* Ta2W2S5Se3 in Cm, No. 8: PBE+D3(BJ) (remark: doubtful) density of states N(E) averaged over approximately EF ± 0.4 eV 0.445 states/eV per atom
* HfZr2Ti3N6 in C2/m, (100) surface, 4.7 Å film: SevenNet-0 (machine-learned potential) surface energy per unit area 2.3 J m⁻²
* hcp Ag in P63/mmc: PW91 cell volume per atom 18 Å³/atom [experiment: volume 17.81 Å³/atom (diffraction)]
* HgZn7SeS7 in Pm, No. 6: DFT (PBE) ΔEf -0.7 eV/atom
* hexagonal diamond Sn in P63/mmc, No. 194, (0001) facet, H-terminated 7.6 Å slab: DFT (PBEsol) CBM depth below vacuum 4.4 eV
* Ti2NiPtSi2 in P-4m2: PBE0 (remark: doubtful: it includes the strain energy of another functional's geometry) mixing enthalpy with respect to F-43m TiNiSi and F-43m TiPtSi 22.27 meV per atom
* MgSc3Ag4 in Im-3m, No. 229: DFT (PBE) ΔEf -0.3 eV/atom
* MoN in P63/mmc, No. 194, (11-20) facet, film thickness 4.3 Å: DFT (r2SCAN) (remark: doubtful) density of states N(E) averaged over approximately EF ± 0.2 eV 0.408 states/eV per atom